DFT results

Compound  Symmetry  Theory  Volume per atom [Å3/atom]  measured
ScAlO$_{3}$  R3c  LDA  9.4  ScAlO3 (Pnma): volume 9.30 Å³/atom (293 K, diffraction)